{"formula": "Ag1 In1 Sr1", "sg": "No. 189", "case": "(10-10) facet, film thickness 6.7 Å", "xc": "HSE06", "work function [eV]": 2.54}
{"formula": "Al1 N6 Sc4 Y1", "sg": "No. 8", "xc": "HSE06", "calculated maximum gap around the Fermi energy [eV]": 1.229, "calculated E_LUMO − E_HOMO [eV]": 1.229}
{"formula": "Ag5 Se4 Sr1", "sg": "No. 71", "case": "(100) facet, film thickness 4.2 Å", "xc": "r2SCAN", "mean distance to the closest neighbouring atom [Å]": 2.605, "film thickness (nucleus to nucleus) [Å]": 3.282, "minimum interatomic distance [Å]": 2.447}
{"formula": "Ca2 I1 K1 O6", "sg": "No. 146", "case": "neutral Ca-on-I antisite defect (Ca(I)), periodic cell with 40 atoms", "xc": "LAK", "net spin magnetisation per cell [μ_B]": 5, "largest on-site spin moment [μ_B]": 0.934}
{"formula": "Cd1 Hg2 S4 Zn1", "sg": "No. 121", "case": "(100) facet, film thickness 11.5 Å", "xc": "HISS+SOC", "ionisation energy [eV]": 7.36}
{"formula": "MgSc6In", "sg": "P4/mmm", "case": "Ta substituting for Sc (next to 2 In, 2 Mg and 8 Sc), 1 in 24", "xc": "PBEsol", "substitution energy E_sub [eV]": 0.72}
{"formula": "Ba1 Ga1", "sg": "No. 194", "case": "(11-20) facet, film thickness 16.8 Å", "xc": "HSEsol", "remark": "doubtful: it includes the strain energy of another functional's geometry", "E_surf [J/m²]": 0.59}
{"formula": "Au4 Ni1", "sg": "No. 87", "xc": "EAM (force field)", "Voigt–Reuss–Hill shear modulus [GPa]": 33.46, "Hill-averaged Young's modulus [GPa]": 94.10, "elastic stiffness c11 [GPa]": 202.7, "elastic stiffness c12 [GPa]": 141.5, "elastic stiffness c13 [GPa]": 157.2, "elastic stiffness c33 [GPa]": 189.0}
{"formula": "C1 Si6 Sn1", "sg": "No. 8", "case": "(010) facet, film thickness 7.3 Å", "xc": "r2SCAN", "E_vac − E_CBM [eV]": 4.58}
{"formula": "Ga6Al2P4Sb3As", "sg": "Cm", "xc": "OFR2", "remark": "doubtful: it includes the strain energy of another functional's geometry", "formation energy [eV per atom]": -0.33}
{"formula": "Cd1 S2 Zn1", "sg": "No. 26", "case": "(010) facet, film thickness 20.6 Å", "xc": "BEEF-vdW", "ionisation energy [eV]": 6.13}
{"formula": "V7CrC4O4", "sg": "Cm", "xc": "PBEsol", "formation energy [eV per atom]": -1.20}
{"formula": "AlSnO3", "sg": "P-31m", "case": "Zn substituting for Al, 1 in 6", "xc": "mBEEF", "net spin magnetisation per cell [μ_B]": 1, "largest on-site spin moment [μ_B]": 0.136}
{"formula": "Co1 Pd1 Si4", "sg": "No. 166", "case": "neutral Si-on-Co antisite defect (Si(Co)), periodic cell with 24 atoms", "xc": "PBEsol", "density of states within about 0.4 eV of the Fermi energy [states/eV per atom]": 0.294}
{"formula": "As2 Bi3 Sb1 Y6", "sg": "No. 2", "case": "La atom occupying an Y lattice site (La(Y)) (next to 3 As and 3 Bi), 1 out of 18", "xc": "r2SCAN", "density of states within about 0.4 eV of the Fermi energy [states/eV per atom]": 0.136}
{"formula": "Co4Hf2SiGe3", "sg": "Amm2", "xc": "HSE06", "calculated energy gap [eV]": 0.00}
{"formula": "Ag1 Au1 Cu1 Pd1", "sg": "No. 99", "case": "(110) facet, film thickness 8.1 Å", "xc": "EAM (force field)", "E_surf [J/m²]": 1.29}
{"formula": "rhombohedral perovskite LaGaO3", "xc": "AM05", "calculated maximum gap around the Fermi energy [eV]": 3.685, "calculated E_LUMO − E_HOMO [eV]": 3.685, "experiment": "LaGaO3 (orthorhombic perovskite, Pnma): band gap 4.4 eV"}
{"formula": "Ge1 Ni1 O3", "sg": "No. 148", "case": "(0001) facet, film thickness 9.1 Å", "xc": "HSE06", "largest on-site spin moment [μ_B]": 1.743}
{"formula": "Ga1 Ni14 Ta1", "sg": "No. 123", "case": "neutral Ni monovacancy (V(Ni)) (site 3 of 5), periodic cell with 32 atoms", "xc": "PBEsol", "density of states within about 0.4 eV of the Fermi energy [states/eV per atom]": 1.334, "degree of spin polarisation around E_F [%]": -36.96, "net spin magnetisation per cell [μ_B]": 9.034, "largest on-site spin moment [μ_B]": 0.724}
{"formula": "2H β-CuCNS", "xc": "MN12-SX", "calculated maximum gap around the Fermi energy [eV]": 3.205, "calculated E_LUMO − E_HOMO [eV]": 3.205, "experiment": "band gap 3.6 eV"}
{"formula": "Al1 Po2 Tl1", "sg": "No. 140", "case": "(101) facet, film thickness 5.4 Å", "xc": "r2SCAN", "E_surf [J/m²]": 0.14}
{"formula": "Al6 Cu3 Sr2", "sg": "No. 189", "xc": "PET-MAD-S 1.6 (machine-learned potential)", "volume per atom [Å^3/atom]": 19.9}
{"formula": "Au5 Cu4 Mg1", "sg": "No. 123", "xc": "PBEsol", "frequency of the lowest Γ-point optical mode (negative values denote imaginary frequencies) [1/cm]": 47.06}
{"formula": "ScGa3Al3N7", "sg": "Cm", "case": "S substituting for N (site 3 of 7), 1 in 21", "xc": "r²SCAN+D3(BJ)", "net spin magnetisation per cell [μ_B]": 1, "largest on-site spin moment [μ_B]": 0.089}
{"formula": "La3FeC3", "sg": "Cmcm", "case": "(001) surface, 5.4 Å film", "xc": "PET-OMat-S (machine-learned potential)", "E_surf [J/m²]": 0.59}
{"formula": "Hf3 Se5 Sn2 Te5", "sg": "No. 1", "case": "neutral Hf monovacancy (V(Hf)) (site 3 of 3), 30-atom supercell, referenced to the pure elements", "xc": "rVV10", "remark": "doubtful: the cell, or its vacuum, may be too small for this result", "defect formation enthalpy ΔH_f [eV]": 3.84}
{"formula": "Mn1 Sn2", "sg": "No. 140", "case": "Be atom occupying a Sn lattice site (Be(Sn)), 1 out of 16", "xc": "PET-OMat-S (machine-learned potential)", "substitution energy E_sub [eV]": 1.30}
{"formula": "Br1 I1 Sc1", "sg": "No. 11", "case": "2D slab, 1L nanosheet", "xc": "HSE06+D3(BJ)", "remark": "doubtful: the cells may differ in a second way, such as a distortion that only some of them made, so their differences needn't come from the stated change", "density of states within about 0.2 eV of the Fermi energy [states/eV per atom]": 0.555}
{"formula": "Br1 H4 P1", "sg": "No. 129", "case": "2D slab, 1L nanosheet", "xc": "HISS", "electron effective mass [mₑ]": 0.93}
{"formula": "PbCdSn2Te4", "sg": "Pmmm", "xc": "PBEsol", "volume per atom [Å^3/atom]": 30.6}
{"formula": "Al1 Pd7", "sg": "No. 225", "case": "neutral Pd-on-Al antisite defect (Pd(Al)), periodic cell with 32 atoms", "xc": "PBEsol", "density of states within about 0.4 eV of the Fermi energy [states/eV per atom]": 1.264}